Calculated properties

Calculations on MgZnGa (space group F-43m) with r2SCAN+rVV10 yield a ΔE_f of -0.1 eV atom⁻¹.
With PET-OMat-S (machine-learned potential), we obtain for Cs3RbTe2 (space group P-4m2) (+1.5% biaxial strain in the (001) plane) (remark: without LO-TO splitting) a highest optical phonon frequency at Γ of 71 1/cm.
With RPA@r2SCAN, we obtain for SrN3F (space group P21/m) a ΔE_f of -1.2 eV atom⁻¹.
With DFT (PBEsol), we obtain for half-Heusler NaMgP a cell volume per atom of 21 Å^3/atom.
With MACE-MPA-0 (machine-learned potential), we obtain for ordered SrAuAs0.75P0.25 (space group Imm2) (-1.5% biaxial strain parallel to (001)) (remark: without LO-TO splitting) a highest optical phonon frequency at Γ of 268 1/cm.
Calculations on AuAsTe4 (space group C2/m) (at 1.5 GPa) with r2SCAN meta-GGA yield a cell volume per atom of 26 Å^3/atom.
With HSE06 hybrid DFT, we obtain for CuInSSe (space group I212121) (-2.25% uniaxial strain along [001]) a calculated energy band gap of 1.0 eV. In the lab, unstrained CuInSSe (alloy, I-42d) shows a band gap of 1.2 eV.
Calculations on RhPd2In3 (space group P4/mmm) with rVV10 yield a ΔE_f of -0.4 eV atom⁻¹.
With sX-LDA, we obtain for zincblende AlN (uniaxially strained by -1.5% along [111], zero transverse strain) a calculated energy band gap of 4.2 eV. Experimentally, unstrained AlN (zinc blende, F-43m) has a band gap of 5.34 eV (indirect).
With r2SCAN meta-GGA, we obtain for CaLaRu2Sn2 (space group P4mm) (+4.5% biaxial strain parallel to (001)) a calculated energy band gap of 0.0 eV.
Calculations on Ag4LiI5 (space group R-3m) with HSE06 hybrid DFT yield a calculated smallest direct gap of 2.351 eV.
With PET-MAD-S 1.6 (machine-learned potential), we obtain for BaVN3 (space group Cmcm) (at 8 GPa) a cell volume per atom of 15 Å^3/atom.
Calculations on ordered HfSn0.5Ge0.5O4 (space group Cmm2) with TASK yield an electron band mass of 0.58 m0.
With HSE06 hybrid DFT, we obtain for Pd4S (space group P-421c) a D(E) averaged from about 0.4 eV below to about 0.4 eV above E_F of 0.375 states/eV per atom.
With r2SCAN meta-GGA, we obtain for ScHfZnGa (space group P4mm) a ρλ along the c-axis of 39.42 10⁻¹⁶ Ω m².
Calculations on ZrGa2Al (space group P4/mmm) with DFT (PBEsol) yield an incompressibility of 106 GPa.
With DFT (PBEsol), we obtain for RaPdF6 (space group R-3m) a frequency of the lowest Γ-point optical mode (negative values denote imaginary frequencies) of -34.71 1/cm.
With r2SCAN meta-GGA, we obtain for BaCuGe2 (space group R-3m) (keeping the BaPdGe2 lattice) a calculated energy band gap of 0.0 eV.
Calculations on Rb2BaThTe4 (space group P2/m) with r2SCAN meta-GGA yield an ε_s of 11.
With DFT-LDA, we obtain for MnGa2S2O2 (space group C2) (remark: not the ground state) a highest zone-center phonon frequency of the computed cell of 604.0 1/cm, a maximum atom-resolved spin moment of 4.639 μ_B and an excess enthalpy over a mechanical mixture of I-4 MnGa2S4 and I-4 MnGa2O4 of 30.58 meV atom⁻¹.
With DFT-LDA, we obtain for ScInN2 (space group R-3m) (+2.4% biaxial strain in the (0001) plane, other dimensions held) a strain energy of 20.77 meV atom⁻¹ and a mean in-plane normal stress in the tension-positive convention of 11.29 GPa.
With r2SCAN meta-GGA, we obtain for SrPtSn2Si (space group I4mm) (keeping the BaPtSn2Si lattice) (remark: without LO-TO splitting) a highest optical phonon frequency at Γ of 334 1/cm.
Calculations on MgSiO3 (space group C2/m) (+1.6% biaxial strain parallel to (001)) with DFT (PBEsol) yield a strain energy of 4.285 meV atom⁻¹ and a mean in-plane normal stress in the tension-positive convention of 4.511 GPa.
Calculations on K2ThSnS4 (space group P2/m) (keeping the Tl2ThSnS4 lattice) with HSE06 hybrid DFT yield a calculated energy band gap of 1.9 eV.